Simulation summary

## Tl2TeBr6 (P4/mnc)
PBE0 results
a-axis lattice constant: 7.541 Å
length of lattice vector c: 11.187 Å
observed: a = 7.468, c = 10.682 Å (diffraction)

## WAl4 (Cm)
LAK results
volume per atom: 15.9 A^3/atom